Calculated properties

SrAgPO$_4$ (I$\bar{4}$), on the lattice of CaAgPO4 / AM05 / theoretical bandgap: 2.42 eV
BaSrI$_2$Cl$_2$ (R3m) / rev-vdW-DF2 / m$_h$* (harmonic average over directions): 1.048 m_0 / maximum phonon frequency at Γ (simulation cell): 148.1 cm-1
NaCl-type InSe, +1.5% biaxial strain in the (001) plane / vdW-DF3-opt2 (remark: doubtful: the k-mesh, or the interpolation on it, may be too coarse) / ΔE vs. the undeformed cell: 3.312 meV per atom / average in-plane normal stress (+ tensile, − compressive): 0.971 GPa
anti-ThCr2Si2-type Er2BiO2 (I4/mmm) / PBEsol / lattice parameter a: 3.784 Å / crystallographic density D$_x$: 9.618 g cm⁻³ / avg. NN distance r$_{NN}$: 2.467 Å; vs experiment: a = 3.846, c = 13.159 Å (295 K, powder X-ray diffraction)
Ag$_2$LiAsTeSe$_3$ (P1) / r2SCAN / electron band mass: 0.16 m_0
In3AlAs2Sb2 (Pmm2) / PET-OMAD-S (machine-learned potential) / Hill-averaged shear modulus G$_H$: 22.71 GPa / isotropic Young's modulus in the Voigt–Reuss–Hill (VRH) scheme: 58.97 GPa / Hill-averaged Poisson ratio: 0.298 / H$_V$ (empirical estimate): 3.429 GPa / polycrystalline longitudinal sound velocity: 3.856 km s⁻¹ / aggregate shear-wave velocity V$_S$: 2.067 km s⁻¹
MgAl$_8$ (I4/mmm) / PET-OMat-S (machine-learned potential) / bulk modulus: 70 GPa
TaNb$_2$TiN$_4$ (P3m1) / r2SCAN / E$_{form}$: -1.40 eV/atom
Cs$_6$OPo$_2$ (P$\bar{3}$m1) / r2SCAN / ε$_s$: 10.3
HfV$_3$N$_2$ (Amm2) / r2SCAN / DOS near E$_F$ (about ±0.2 eV): 0.836 states/eV per atom
BaCaGe4O10 (P1) / PBEsol / electron band mass: 0.33 m_0
NaCu2 (Fd-3m) / HISS (remark: without LO-TO splitting) / highest phonon wavenumber at q = 0 (without LO–TO splitting): 220 cm-1
wurtzite InP (P6$_3$mc), +0.5% uniaxial strain along [1-100] / GFN1-xTB (tight binding) / ΔE vs. the undeformed cell: 0.148 meV per atom / applied uniaxial stress (σ > 0 for tension): 0.359 GPa
CsRbLa$_2$O$_4$ (P$\bar{6}$m2) / r2SCAN / theoretical minimum direct band gap: 3.588 eV
YCo2SiP (I4mm) / r2SCAN+SOC / theoretical bandgap: 0.00 eV
Ga$_4$PAs$_3$ (Amm2) / PBEsol / theoretical minimum direct band gap: 0.697 eV; vs experiment: Ga4PAs3 (alloy, F-43m): band gap 1.72 eV (film, photoluminescence)